DFT results

## aluminum chloride (AlCl3) (#12)
SCAN results
atomic volume: 23.0 Å³ per atom
experiment: volume = 22.09 Å³/atom (diffraction)

## rhombohedral TaAgO3 (#161), at the r2SCAN geometry
evGW0 results
calculated smallest direct gap: 4.12 eV